Simulation summary

1. Al₄W [No. 87], (110) facet, 4.6 Å film: BLYP electronic density of states near the Fermi level (within about 0.2 eV) 0.811 states/eV per atom
2. Cr₃Si [No. 225], (110) facet, 4.0 Å film: r²SCAN (remark: doubtful) electronic density of states near the Fermi level (within about 0.2 eV) 0.669 states/eV per atom, electron spin polarization in an energy window around EF -6.74 %, maximum atom-resolved spin moment 2.755 Bohr magnetons
3. In₃Ni₂ [No. 164], (0001) facet, 10.7 Å film: GGA-PBEsol electronic density of states near the Fermi level (within about 0.2 eV) 0.506 states/eV per atom
4. B2 CoFe [Pm-3m]: DFT-LDA electronic density of states near the Fermi level (within about 0.2 eV) 0.767 states/eV per atom, electron spin polarization in an energy window around EF -64.63 %, maximum atom-resolved spin moment 2.684 Bohr magnetons; vs experimental value: ordered moment 2.9 μB (for Fe, ordered alloy, neutron diffraction and magnetometer)
5. RuMnP₂ [No. 26]: r²SCAN+rVV10 electronic density of states near the Fermi level (within about 0.2 eV) 0.327 states/eV per atom, electron spin polarization in an energy window around EF -52.96 %, maximum atom-resolved spin moment 1.442 Bohr magnetons
6. Ta3Nb2 [C2/m], (001) surface, 15.4 Å film: DFT-LDA electronic density of states near the Fermi level (within about 0.2 eV) 1.139 states/eV per atom
7. Ni3Sn-type InTi₃, (0001) facet, 9.5 Å film: GGA-PBEsol electronic density of states near the Fermi level (within about 0.2 eV) 1.677 states/eV per atom
8. FeTiSb, slab cut parallel to the (110) plane, about 8 Å thick, with Mn for the outermost Ti: GGA-PBEsol (remark: doubtful) electronic density of states near the Fermi level (within about 0.2 eV) 0.840 states/eV per atom, electron spin polarization in an energy window around EF -1.57 %, maximum atom-resolved spin moment 3.115 Bohr magnetons
9. AuCoSi₂ [No. 31], (010) facet, 16.4 Å film: GGA-PBEsol electronic density of states near the Fermi level (within about 0.2 eV) 0.376 states/eV per atom
10. HfTiGe2 [Amm2], (010) surface, 5.8 Å film: GGA-PBE electronic density of states near the Fermi level (within about 0.2 eV) 0.814 states/eV per atom
11. ω-Zr [P6/mmm], (0001) surface, 14.5 Å film: r²SCAN electronic density of states near the Fermi level (within about 0.2 eV) 1.097 states/eV per atom
12. hexagonal close-packed Pb, (101̄0) facet, 14.9 Å film: DFT-LDA electronic density of states near the Fermi level (within about 0.2 eV) 0.466 states/eV per atom
13. CuSrO₂ [No. 63], (001) facet, 5.9 Å film: PBE+D3(BJ) electronic density of states near the Fermi level (within about 0.2 eV) 0.722 states/eV per atom
14. full-Heusler SnNi₂Mn, (110) facet, 4.2 Å film: GGA-PBEsol electronic density of states near the Fermi level (within about 0.2 eV) 0.722 states/eV per atom, electron spin polarization in an energy window around EF -18.15 %, maximum atom-resolved spin moment 3.573 Bohr magnetons
15. Al₆CuPt₂ [No. 164], (101̄0) facet, 14.3 Å film: GGA-PBE electronic density of states near the Fermi level (within about 0.2 eV) 0.410 states/eV per atom
16. PtSnSe₄ [No. 12]: GGA-PBEsol electronic density of states near the Fermi level (within about 0.2 eV) 0.142 states/eV per atom
17. CrB-type NbB [No. 63]: GGA-PBE electronic density of states near the Fermi level (within about 0.2 eV) 0.243 states/eV per atom
18. NbYSe₄ [No. 10], two-dimensional structure, 1 layer: r²SCAN electronic density of states near the Fermi level (within about 0.2 eV) 0.148 states/eV per atom
19. Al₂Ti [No. 65], (100) facet, 3.9 Å film: r²SCAN electronic density of states near the Fermi level (within about 0.2 eV) 0.684 states/eV per atom
20. Al₂CuNiPt [No. 156]: GGA-PBEsol electronic density of states near the Fermi level (within about 0.2 eV) 0.439 states/eV per atom
21. Co [Fm-3m], (111) surface, 12.2 Å film: GGA-PBE electronic density of states near the Fermi level (within about 0.2 eV) 0.970 states/eV per atom, electron spin polarization in an energy window around EF -68.58 %, maximum atom-resolved spin moment 1.780 Bohr magnetons
22. PtGe, (010) film, about 7 Å thick: r²SCAN electronic density of states near the Fermi level (within about 0.2 eV) 0.416 states/eV per atom
23. VOCl [Pmmn]: DFT-LDA electronic density of states near the Fermi level (within about 0.2 eV) 0.839 states/eV per atom, electron spin polarization in an energy window around EF 100 %, maximum atom-resolved spin moment 2.101 Bohr magnetons; vs experimental value: ordered moment 1.3 μB (for V, 2 K, neutron powder diffraction)
24. Ag₂F [No. 164]: MS2 electronic density of states near the Fermi level (within about 0.2 eV) 0.115 states/eV per atom